DFT results

Calculations on Li₂Mg₃CuAs₃ (space group P3m1) with r2SCAN meta-GGA yield a volume of 18.9 Å³ per atom.
With r2SCAN meta-GGA, we obtain for LuNi₄Au (space group F-43m) a volume of 13.4 Å³ per atom.
Calculations on perovskite EuPdH₃ with r2SCAN meta-GGA yield a volume of 10.9 Å³ per atom. In the lab, it shows a volume of 10.98 Å³/atom (diffraction).
Calculations on rhombohedral Bi2Te3 (space group R-3m) with r²SCAN+D4 yield a volume of 35.7 Å³ per atom. When it is measured, the volume is 33.95 Å³/atom (diffraction).
With DFT (PBE), we obtain for AgGdS₂ (space group R-3m) a volume of 21.9 Å³ per atom. As measured, AgGdS2 (P21) has a volume of 22.65 Å³/atom (diffraction).
With r2SCAN meta-GGA, we obtain for GdUIr₄ (space group F-43m) a volume of 17.9 Å³ per atom.
With r²SCAN+rVV10, we obtain for TlCoBr₃ (space group R-3c) a volume of 26.5 Å³ per atom.
Calculations on Zr₃Ni₃Bi₄ (space group I-43d) (spin polarisation off) with DFT (PBE) yield a volume of 20.6 Å³ per atom.
With r2SCAN meta-GGA, we obtain for Tc₃Ge (space group R-3m) a volume of 14.5 Å³ per atom.
With r2SCAN meta-GGA, we obtain for Ti₄H₇ (space group P-43m) a volume of 7.6 Å³ per atom.
Calculations on Sr₅Fe₆O₁₈ (space group R3m) with r2SCAN meta-GGA yield a volume of 11.8 Å³ per atom.
Calculations on Na₂Sr₂W₃O₁₂ (space group P1) with HSE06 hybrid DFT yield a volume of 16.2 Å³ per atom.
Calculations on RbNiWCl6 (space group P312) with r²SCAN+U+rVV10 yield a volume of 28.0 Å³ per atom.
With DFT (PBE), we obtain for TlSe-type InGaSe2 (space group I4/mcm) a volume of 26.8 Å³ per atom.
With DFT (PBE), we obtain for potassium tetrafluoroiodate(III) (space group I4/mcm) a volume of 20.6 Å³ per atom.
Calculations on plumbous fluoride (space group P-62m) with r²SCAN+rVV10 yield a volume of 15.3 Å³ per atom. In the lab, PbF2 (Fm-3m) shows a volume of 17.46 Å³/atom (diffraction).
With r²SCAN+rVV10, we obtain for H3AsO4 (space group P1) (no spin) a volume of 8.9 Å³ per atom.
With r2SCAN meta-GGA, we obtain for K₂SrWO₅ (space group Cmcm) a volume of 16.7 Å³ per atom.
With r²SCAN+U, we obtain for Na₂NiFe₂O₅ (space group P2/m) a volume of 10.3 Å³ per atom.
With HSE06 hybrid DFT, we obtain for SrLa₄ON₄ (space group Immm) a volume of 18.4 Å³ per atom.
Calculations on POCl3 (space group Pnma) with r²SCAN+D4 yield a volume of 25.7 Å³ per atom.
With r2SCAN meta-GGA, we obtain for divanadium pentoxide (space group Fdd2) a volume of 19.0 Å³ per atom. Experimentally, V2O5 (Pmmn) has a volume of 12.65 Å³/atom (diffraction).
Calculations on FePtO₄ (space group Cmmm) with r2SCAN meta-GGA yield a volume of 10.6 Å³ per atom.
With DFT (PBE), we obtain for TiTa₂Os₅B₂ (space group P4/mbm) a volume of 13.4 Å³ per atom.